First-principles data

crystal & space group & system & functional & remark & result & experiment \\
\hline
Ca4Po3Te & No. 221 & - & GAM & - & hole mass (harmonic mean over directions) 0.253 m_e; shear modulus (Hill average) 18.02 GPa; Young's modulus (Hill average) 44.76 GPa; highest zone-centre vibration of the computed cell 129.4 cm⁻¹; energy of mixing from CaPo and CaTe in the Fm-3m structure 6.371 meV/atom; Poisson's ratio (Hill average) 0.242 & - \\
L12 AuCu3 & - & - & DFT-HSE06 & - & density of states within about 0.4 eV of the Fermi level 0.220 states/eV per atom & - \\
HfTiSnSe6 & No. 8 & - & r²SCAN+D3(BJ) & - & energy of formation -1.06 eV per atom & - \\
ScGaAlN3 & No. 36 & neutral N-site vacancy (next to 2 Al and 2 Ga), 24-atom supercell, referenced to the pure elements & PET-MAD-S 1.6 (machine-learned potential) & - & defect formation energy 3.83 eV & - \\
Cu2Ga2TeS3 & C2 & - & DFT-HSE06 & - & calculated band gap 1.79 eV & - \\
Sr3MnN3 & No. 63 & substitutional Cd impurity at the Mn site, 1 out of 4 & r²SCAN+rVV10 & - & net spin moment of the cell 3 μB; largest spin moment on one atom 1.480 μB & - \\
Y2PdSe & No. 166 & - & TM & - & density of states within about 0.2 eV of the Fermi level 0.694 states/eV per atom; mean Fermi velocity 3.487 10⁵ m/s & - \\
Ga3AlN3As & No. 6 & neutral As self-interstitial, periodic cell with 32 atoms & EV93 & - & density of states within about 0.4 eV of the Fermi level 0.106 states/eV per atom & - \\
LiTl2TiCl6 & R-3 & (10-10) surface, 4.0 Å film & DFT (LDA) & doubtful: it includes the strain energy of another functional's geometry & surface energy 0.32 J/m² & - \\
Mn3PtN & P-4m2 & neutral O interstitial, 40-atom cell, from the pure elements & DFT-HSE06 & doubtful: it includes the strain energy of another functional's geometry & defect formation energy -0.07 eV & - \\
NiSi (nickel monosilicide) & No. 12 & - & DFT-r2SCAN & - & energy of formation -0.40 eV per atom & NiSi (Pnma): formation enthalpy = -86.3 kJ/mol \\
PtSeTe & P21/m & - & DFT-r2SCAN & - & density of states within about 0.2 eV of the Fermi level 0.313 states/eV per atom & - \\